| Formula | Symmetry | Case | Method | Volume [A^3/atom] | experimental value |
|---|---|---|---|---|---|
| Ag3PS4 | I-42m | - | BLYP+D3(BJ) | 21.7 | Ag3PS4 (Pmn21): volume 21.32 Å³/atom (diffraction) |
| HfFeCoNi | Pmm2 | - | GGA-PBEsol | 13.0 | - |
| Ge3Si | P63mc | - | GFN1-xTB (tight binding) | 23.7 | - |
| HfTiSi4 | Amm2 | -0.5% uniaxial strain along [001] | GGA-PBE | 15.4 | - |
| TiNbSi4 | Amm2 | - | PET-MAD-S 1.6 (machine-learned potential) | 14.4 | - |
| SrAl2TiO6 | P4/mmm | - | r²SCAN | 9.8 | - |
| AuSn2Sb2 | C222 | -0.75% uniaxial strain along [100] | PET-OMat-S (machine-learned potential) | 26.7 | - |
| O'3-NaNiO2 | - | -2.4% isotropic strain within the (001) plane | GGA-PBEsol | 9.5 | unstrained NaNiO2 (C2/m): volume 9.98 Å³/atom (diffraction) |
| NbMoS3Se | P3m1 | - | PBE+D3(BJ) | 18.5 | - |
| TlInP2 | R3m | -2% isotropic strain within the (11-20) plane | MACE-MPA-0+D3(BJ) (machine-learned potential) | 26.0 | - |
| ZrSb2O | Cmmm | - | GGA-PBEsol | 23.6 | - |
| Li4MoCrO8 | Amm2 | - | MACE-MPA-0 (machine-learned potential) | 11.9 | - |
| Co3Ag | I4/mmm | spin-unpolarized | GGA-PBE | 12.1 | - |
| L10 FePd | P4/mmm | - | MEAM (force field) | 13.6 | - |
| Hf2ZrGeO8 | P2/m | -1% isotropic strain within the (001) plane | MACE-MPA-0 (machine-learned potential) | 12.0 | - |
| zinc-blende Si0.5Ge0.5 | - | - | GGA-PBEsol | 21.2 | - |
| AgCuAs2S2 | Pmn2_1 | uniaxial strain ε = -1% along [100] | GGA-PBEsol | 20.7 | - |
| wurtzite GaP | P6_3mc | - | GGA-PBE | 20.8 | GaP (F-43m): volume 20.24 Å³/atom (diffraction) |
| NiGe | Pm-3m | - | GGA-PBE | 13.1 | NiGe (Pnma): volume 13.40 Å³/atom (diffraction) |
| CdCl2 | P-3m1 | - | r2SCAN+D3(BJ) | 24.8 | CdCl2 (R-3m): volume 24.94 Å³/atom (diffraction) |
| Ge9Sn2Si | Cm | uniaxial strain ε = +0.75% along [001] | GFN1-xTB (tight binding) | 25.3 | - |
| HgZnS2 | Cm | +3% uniaxial strain along [010] | Stillinger-Weber (force field) | 22.6 | - |
| Ti2IrPdSi4 | Pm | -1.5% isotropic strain within the (001) plane | GGA-PBE | 14.7 | - |
| InCu7O4 | C2/m | -2% biaxial strain in the (100) plane | MACE-MPA-0 (machine-learned potential) | 14.3 | - |